Computed values

compound & symmetry & case & functional & calculated lowest direct bandgap [eV] & observed \\
\hline
Cs3RbLi2In2Cl12 & R3m & - & HSE06@PBE & 4.745 & - \\
AlBN2 & P3m1 & -3.6% biaxial strain in the (0001) plane & DFT-LDA & 5.065 & - \\
Hf$_{3}$SiO$_{8}$ & Immm & +1.6% uniaxial deformation along [010], cell otherwise fixed & mBJ & 4.647 & - \\
Hf$_{3}$Zr$_{3}$Ti$_{2}$O$_{16}$ & C2 & - & GGA-PBE & 3.449 & - \\
NaBiF4 & R-3m & - & HSE06@PBE & 6.008 & - \\
CaCd2As2 & P-3m1 & - & HSE06@PBE & 0.888 & - \\
CsCl-type CsH & Pm-3m & - & GW (G0W0 from PBE) & 4.570 & CsH (Fm-3m): band gap 4.4 eV (at zero pressure) \\
PbZrO$_{3}$ & I4/m & keeping the PbTiO$_{3}$ lattice & r²SCAN+rVV10 & 2.173 & - \\
ZnTe & F-43m & -3% biaxial strain in the (110) plane & GW (G0W0 from PBE) & 1.977 & unstrained ZnTe (cubic, F-43m): band gap 2.26 eV (300 K) \\
CdSnO$_{3}$ & R32 & (11-20) biaxial strain, ε = +3% & LAK & 1.117 & unstrained CdSnO3 (Pnma): band gap 3.0 eV (powder) \\
Li$_{2}$TaNbO$_{6}$ & R-3 & - & GGA-PBE & 2.947 & - \\
PbHfO$_{2}$S & P4/mmm & under an applied pressure of 15 GPa & GGA-PBEsol & 1.219 & - \\